IrCoSi2 [Pmn21]
functional: MACE-MPA-0 (machine-learned potential)
remark: doubtful: it relaxed to a cell whose proportions differ from the given one's by over 8%
Voigt–Reuss–Hill shear modulus: 89.98 GPa
VRH-averaged elastic modulus E: 232.8 GPa
VRH Poisson's ratio: 0.293
polycrystalline P-wave velocity: 5.651 km s⁻¹
v_t (polycrystal): 3.055 km s⁻¹
Debye temperature from elastic wave velocities: 429.2 K

BaGaGeH [P3m1]
functional: GGA-PBE
Voigt–Reuss–Hill shear modulus: 32.41 GPa
VRH-averaged elastic modulus E: 77.13 GPa
elastic stiffness coefficient c11: 102.5 GPa
elastic stiffness coefficient c12: 20.58 GPa
elastic stiffness coefficient c13: 20.34 GPa
elastic stiffness coefficient c33: 58.33 GPa

VReIr6 [P-6m2]
functional: PET-OMat-S (machine-learned potential)
Voigt–Reuss–Hill shear modulus: 195.8 GPa
VRH-averaged elastic modulus E: 497.9 GPa
elastic stiffness coefficient c11: 635.8 GPa
elastic stiffness coefficient c12: 243.1 GPa
elastic stiffness coefficient c13: 197.1 GPa
elastic stiffness coefficient c33: 723.3 GPa

wurtzite zinc oxide [P63mc]
functional: MACE-MPA-0+D3(BJ) (machine-learned potential)
Voigt–Reuss–Hill shear modulus: 38.97 GPa
VRH-averaged elastic modulus E: 107.0 GPa
relative energy vs. the sphalerite-type polymorph: -3.97 meV per atom
VRH Poisson's ratio: 0.373
polycrystalline P-wave velocity: 5.890 km s⁻¹
v_t (polycrystal): 2.648 km s⁻¹
experimental value: shear modulus 44.2 GPa, Young's modulus 122 GPa (single crystal), Poisson's ratio 0.35, longitudinal speed of sound 6.4 km/s (zincite), transverse speed of sound 2945 m/s (wurtzite)

manganese(II) bromide [R-3m]
functional: rev-vdW-DF2
remark: not the ground state
Voigt–Reuss–Hill shear modulus: 11.19 GPa
VRH-averaged elastic modulus E: 28.67 GPa
elastic stiffness coefficient c11: 57.09 GPa
elastic stiffness coefficient c12: 18.64 GPa
elastic stiffness coefficient c13: 9.27 GPa
elastic stiffness coefficient c33: 26.03 GPa

Co2PdNi [P21/m]
functional: EAM (force field)
Voigt–Reuss–Hill shear modulus: 54.57 GPa
VRH-averaged elastic modulus E: 148.0 GPa
VRH Poisson's ratio: 0.356
polycrystalline P-wave velocity: 5.019 km s⁻¹
v_t (polycrystal): 2.376 km s⁻¹
Debye temperature from elastic wave velocities: 346.2 K

CuAu-I GaAlAs2
functional: PET-MAD-S 1.6 (machine-learned potential)
Voigt–Reuss–Hill shear modulus: 39.93 GPa
VRH-averaged elastic modulus E: 99.84 GPa
VRH Poisson's ratio: 0.250
Vickers hardness H_V from an empirical formula: 6.030 GPa
polycrystalline P-wave velocity: 5.176 km s⁻¹
v_t (polycrystal): 2.988 km s⁻¹

Lu2C2O7 [C2/m]
functional: SevenNet-l3i5 (machine-learned potential)
remark: doubtful: the cell is unstable against strain in DFT
Voigt–Reuss–Hill shear modulus: 56.13 GPa
VRH-averaged elastic modulus E: 153.1 GPa
VRH Poisson's ratio: 0.363
polycrystalline P-wave velocity: 6.133 km s⁻¹
v_t (polycrystal): 2.840 km s⁻¹
Debye temperature from elastic wave velocities: 434.4 K

NaLaHf2O6 [P4/mmm]
functional: GGA-PBEsol
Voigt–Reuss–Hill shear modulus: 85.31 GPa
VRH-averaged elastic modulus E: 220.2 GPa
elastic stiffness coefficient c11: 335.9 GPa
elastic stiffness coefficient c12: 65.62 GPa
elastic stiffness coefficient c13: 104.2 GPa

La2Sc2SnSi [I4mm]
functional: PET-OMAD-S (machine-learned potential)
Voigt–Reuss–Hill shear modulus: 24.59 GPa
VRH-averaged elastic modulus E: 65.03 GPa
elastic stiffness coefficient c11: 134.3 GPa
elastic stiffness coefficient c12: 2.79 GPa
elastic stiffness coefficient c13: 38.90 GPa
elastic stiffness coefficient c33: 122.8 GPa

WMo3 [Pmma]
functional: EAM (force field)
Voigt–Reuss–Hill shear modulus: 131.8 GPa
VRH-averaged elastic modulus E: 342.3 GPa

ThInTe [P4/nmm], on the lattice of ThBiTe
functional: PET-OMat-S (machine-learned potential)
Voigt–Reuss–Hill shear modulus: 23.21 GPa
VRH-averaged elastic modulus E: 60.39 GPa
elastic stiffness coefficient c11: 76.26 GPa
elastic stiffness coefficient c12: 43.85 GPa
elastic stiffness coefficient c13: 38.50 GPa
elastic stiffness coefficient c33: 64.13 GPa

Ta2O4S [C2/m]
functional: GGA-PBEsol
remark: doubtful
Voigt–Reuss–Hill shear modulus: 43.24 GPa
VRH-averaged elastic modulus E: 116.7 GPa
VRH Poisson's ratio: 0.349
polycrystalline P-wave velocity: 5.986 km s⁻¹
v_t (polycrystal): 2.881 km s⁻¹
Debye temperature from elastic wave velocities: 350.3 K

CSi7 [I-42m]
functional: PET-MAD-S 1.6 (machine-learned potential)
Voigt–Reuss–Hill shear modulus: 72.19 GPa
VRH-averaged elastic modulus E: 176.9 GPa
elastic stiffness coefficient c11: 178.3 GPa
elastic stiffness coefficient c12: 70.16 GPa
elastic stiffness coefficient c13: 72.69 GPa
elastic stiffness coefficient c33: 178.0 GPa

Li6CoSb2 [P-62m]
functional: PET-OMat-S (machine-learned potential)
Voigt–Reuss–Hill shear modulus: 14.26 GPa
VRH-averaged elastic modulus E: 37.31 GPa
elastic stiffness coefficient c11: 61.96 GPa
elastic stiffness coefficient c12: 20.76 GPa
elastic stiffness coefficient c13: 11.79 GPa
elastic stiffness coefficient c33: 78.64 GPa

vacancy-ordered double perovskite cesium hexachlorotungstate(IV)
functional: PET-OMAD-S (machine-learned potential)
Voigt–Reuss–Hill shear modulus: 7.25 GPa
VRH-averaged elastic modulus E: 18.08 GPa
elastic stiffness coefficient c11: 19.38 GPa
elastic stiffness coefficient c12: 8.19 GPa
elastic stiffness coefficient c44: 8.62 GPa
VRH Poisson's ratio: 0.247

CaMn2PAs [P3m1]
functional: MACE-MPA-0 (machine-learned potential)
Voigt–Reuss–Hill shear modulus: 36.66 GPa
VRH-averaged elastic modulus E: 91.83 GPa
elastic stiffness coefficient c11: 96.03 GPa
elastic stiffness coefficient c12: 40.58 GPa
elastic stiffness coefficient c13: 36.88 GPa
elastic stiffness coefficient c33: 142.4 GPa

In2B3N5 [C2]
functional: PET-MAD-S 1.6 (machine-learned potential)
Voigt–Reuss–Hill shear modulus: 103.3 GPa
VRH-averaged elastic modulus E: 265.6 GPa
VRH Poisson's ratio: 0.285
polycrystalline P-wave velocity: 7.604 km s⁻¹
v_t (polycrystal): 4.166 km s⁻¹
Debye temperature from elastic wave velocities: 658.4 K

ScYN2 [P3m1]
functional: MACE-MPA-0 (machine-learned potential)
remark: doubtful
Voigt–Reuss–Hill shear modulus: 54.09 GPa
VRH-averaged elastic modulus E: 143.1 GPa
elastic stiffness coefficient c11: 171.8 GPa
elastic stiffness coefficient c12: 129.1 GPa
elastic stiffness coefficient c13: 83.80 GPa
elastic stiffness coefficient c33: 279.2 GPa

Y2InGa5 [I4/mmm], on the lattice of Y2Al5In
functional: GGA-PBE
Voigt–Reuss–Hill shear modulus: 33.23 GPa
VRH-averaged elastic modulus E: 85.73 GPa
elastic stiffness coefficient c11: 121.3 GPa
elastic stiffness coefficient c12: 44.67 GPa
elastic stiffness coefficient c13: 42.18 GPa
elastic stiffness coefficient c33: 112.2 GPa

InScN2 [R3m]
functional: PET-OMat-S (machine-learned potential)
Voigt–Reuss–Hill shear modulus: 47.65 GPa
VRH-averaged elastic modulus E: 127.1 GPa
elastic stiffness coefficient c11: 211.7 GPa
elastic stiffness coefficient c12: 97.02 GPa
elastic stiffness coefficient c13: 78.26 GPa
elastic stiffness coefficient c33: 214.3 GPa

B3 magnesium oxide, on the lattice of ZnO
functional: SevenNet-0+D3(BJ) (machine-learned potential)
Voigt–Reuss–Hill shear modulus: 45.70 GPa
VRH-averaged elastic modulus E: 120.8 GPa
elastic stiffness coefficient c11: 142.1 GPa
elastic stiffness coefficient c12: 98.47 GPa
elastic stiffness coefficient c44: 74.58 GPa
experimental value: unstrained MgO (cubic, Fm-3m): Young's modulus 320 GPa; unstrained MgO (periclase, Fm-3m): shear modulus 129.4 GPa

Ta5WN6 [P-31m]
functional: SevenNet-l3i5 (machine-learned potential)
Voigt–Reuss–Hill shear modulus: 149.9 GPa
VRH-averaged elastic modulus E: 392.0 GPa
elastic stiffness coefficient c11: 533.0 GPa
elastic stiffness coefficient c12: 278.3 GPa
elastic stiffness coefficient c13: 168.4 GPa
elastic stiffness coefficient c33: 775.7 GPa

Fe2PtCo [Pmmm]
functional: MACE-MPA-0 (machine-learned potential)
Voigt–Reuss–Hill shear modulus: 69.36 GPa
VRH-averaged elastic modulus E: 185.6 GPa
VRH Poisson's ratio: 0.338
polycrystalline P-wave velocity: 4.915 km s⁻¹
v_t (polycrystal): 2.431 km s⁻¹
Debye temperature from elastic wave velocities: 346.1 K

rocksalt tin telluride
functional: TPSS
Voigt–Reuss–Hill shear modulus: 27.73 GPa
VRH-averaged elastic modulus E: 68.26 GPa
elastic stiffness coefficient c11: 122.9 GPa
elastic stiffness coefficient c12: 1.91 GPa
elastic stiffness coefficient c44: 15.44 GPa
VRH Poisson's ratio: 0.231
experimental value: shear modulus 20.8 GPa (isotropic average of measured elastic constants), Young's modulus 51.2 GPa (ultrasonic pulse echo), C11 112.5 GPa (298 K), C12 7.5 GPa (298 K), C44 11.72 GPa (298 K), Poisson's ratio 0.267 (isotropic average of measured elastic constants)

Al3NP2 [P3m1]
functional: r²SCAN+rVV10
Voigt–Reuss–Hill shear modulus: 55.22 GPa
VRH-averaged elastic modulus E: 141.8 GPa
elastic stiffness coefficient c11: 179.5 GPa
elastic stiffness coefficient c12: 69.63 GPa
elastic stiffness coefficient c13: 60.16 GPa

MnNiS2 [R-3m]
functional: MACE-MPA-0 (machine-learned potential)
Voigt–Reuss–Hill shear modulus: 38.97 GPa
VRH-averaged elastic modulus E: 100.7 GPa
elastic stiffness coefficient c11: 124.2 GPa
elastic stiffness coefficient c12: 45.02 GPa
elastic stiffness coefficient c13: 62.21 GPa
elastic stiffness coefficient c33: 144.4 GPa

Ba2As2O5 [P21/c]
functional: SevenNet-l3i5 (machine-learned potential)
Voigt–Reuss–Hill shear modulus: 19.36 GPa
VRH-averaged elastic modulus E: 49.37 GPa
VRH Poisson's ratio: 0.275
polycrystalline P-wave velocity: 3.541 km s⁻¹
v_t (polycrystal): 1.972 km s⁻¹
Debye temperature from elastic wave velocities: 246.3 K

HgZn3S3Se [P3m1]
functional: GGA-PBE
Voigt–Reuss–Hill shear modulus: 24.83 GPa
VRH-averaged elastic modulus E: 65.41 GPa
elastic stiffness coefficient c11: 91.64 GPa
elastic stiffness coefficient c12: 43.09 GPa
elastic stiffness coefficient c13: 37.46 GPa
elastic stiffness coefficient c33: 119.7 GPa

cadmium oxide [Fm-3m]
functional: GGA-PBE
Voigt–Reuss–Hill shear modulus: 44.98 GPa
VRH-averaged elastic modulus E: 120.7 GPa
elastic stiffness coefficient c11: 183.9 GPa
elastic stiffness coefficient c12: 98.25 GPa
elastic stiffness coefficient c44: 46.49 GPa
VRH Poisson's ratio: 0.341

Sc2CrFeO6 [R3]
functional: PET-OMat-S (machine-learned potential)
Voigt–Reuss–Hill shear modulus: 76.32 GPa
VRH-averaged elastic modulus E: 199.8 GPa
elastic stiffness coefficient c11: 299.1 GPa
elastic stiffness coefficient c12: 148.8 GPa
elastic stiffness coefficient c13: 120.0 GPa
elastic stiffness coefficient c33: 219.7 GPa

V2Ti2CN [Pm]
functional: MACE-MPA-0 (machine-learned potential)
Voigt–Reuss–Hill shear modulus: 100.1 GPa
VRH-averaged elastic modulus E: 263.1 GPa
VRH Poisson's ratio: 0.314
polycrystalline P-wave velocity: 8.391 km s⁻¹
v_t (polycrystal): 4.367 km s⁻¹
Debye temperature from elastic wave velocities: 639.2 K